GeLi4O10SiTi2 (P-4m2) / r2SCAN / hole mass (harmonic mean over directions) 1.553 m_e
BrCa2Sb (P-6m2) / PBEsol / density 3.216 g/cm³ / mean distance to the nearest neighbour 3.016 Å / lattice constant a 5.278 Å / lattice constant c 6.032 Å / mean distance from the Ca site to its first shell of neighbours 3.030 Å
LaLuAl2O6 (R32) / r2SCAN (remark: doubtful: it includes the strain energy of another functional's geometry) / formation energy -3.62 eV per atom
hexagonal cesium cadmium bromide, +0.5% uniaxial strain along [0001] / PBEsol / lattice constant a 7.613 Å / lattice constant c 6.738 Å / density 4.763 g/cm³ / mean distance to the nearest neighbour 2.978 Å / shortest distance from Cd to its first shell of neighbours 2.771 Å / longest distance from Cd to its first shell of neighbours 2.771 Å; vs measured: unstrained CsCdBr3 (hexagonal, P63/mmc): a = 7.681, c = 6.726 Å, density = 4.77 g/cm³
MoN4TaW2 (P3m1), +2.4% biaxial strain in the (0001) plane, other dimensions held / r2SCAN / computed band gap 0.00 eV
AuInO (Cmme), at 3 GPa / PBE / density of states within about 0.2 eV of the Fermi level 0.087 states/eV per atom
ordered Ge0.4Si0.6 (C2/m), +1.2% biaxial strain in the (001) plane / GFN1-xTB (tight binding) (remark: doubtful) / electron effective mass 0.31 electron masses
tetrataenite (FeNi), -0.75% uniaxial strain along [001] / CHGNet 0.3.0 (machine-learned potential) / volume 11.2 Å³ per atom; vs measured: unstrained FeNi (P4/mmm): volume = 11.49 Å³/atom (diffraction)